Simulation summary

Within PBEsol+D3(BJ), HgS7SeZn7 [P3m1] is found to have an electron band mass of 0.12 m0.
N2OTaY [P4mm] (in the unit cell of LaTaN2O) was studied in HSE12, where its calculated band-gap energy equals 2.0 eV. Experimentally, unstrained N2OTaY (alloy, Pnma) has a band gap of 2.1 eV (diffuse reflectance).